Simulation summary

ordered Ga0.75Al0.25P0.25As0.75 (space group P3m1, No. 156), (11-20) facet, 9.9 Å film by DFT-HSE06 => theoretical minimum direct energy gap 2.284 eV
Sn2SSe (space group Pmc21), sheet, 3 layers by HSE06@PBE => theoretical minimum direct energy gap 1.575 eV
CdSn5O6 (space group Pm), sheet, 2 layers by rev-vdW-DF2 => theoretical minimum direct energy gap 0.730 eV
Li2CaAg2As2 (space group R-3m, No. 166), (10-11) facet, 11.2 Å film by r²SCAN+SOC => theoretical minimum direct energy gap 0.391 eV
CsYHgSe3 (space group Cmcm), (110) surface, 12.2 Å film by DFT-r2SCAN => theoretical minimum direct energy gap 2.338 eV; vs lab value: bulk CsYHgSe3 (Cmcm): band gap 2.54 eV (single crystal, (001) face, single-crystal optical absorption)
ordered GaAs0.8Sb0.2 (space group I-4, No. 82), (100) facet, 9.1 Å film by DFT-HSE06 => theoretical minimum direct energy gap 1.525 eV
SrZnO2 (space group Pnma, No. 62), (010) facet, 5.0 Å film by DFT-r2SCAN => theoretical minimum direct energy gap 1.514 eV; vs lab value: SrZnO2 (Pnma): band gap 3.95 eV (nanostructure, optical absorption edge)
La2OS2 (space group Cmc21), (010) surface, 7.6 Å film by DFT-r2SCAN => theoretical minimum direct energy gap 2.563 eV
ScBiO3 (space group Pnma, No. 62), (100) facet, 11.7 Å film by DFT-r2SCAN => theoretical minimum direct energy gap 2.906 eV
Ag3BrI2 (space group Imm2, No. 44), (010) facet, 6.7 Å film by DFT (LDA) => theoretical minimum direct energy gap 1.955 eV
Cs2Hg3Ge2S8 (space group P-1, No. 2) by HSEsol => theoretical minimum direct energy gap 2.840 eV
AgAlO2 (space group I-42d), (110) surface, 7.0 Å film by HISS => theoretical minimum direct energy gap 3.735 eV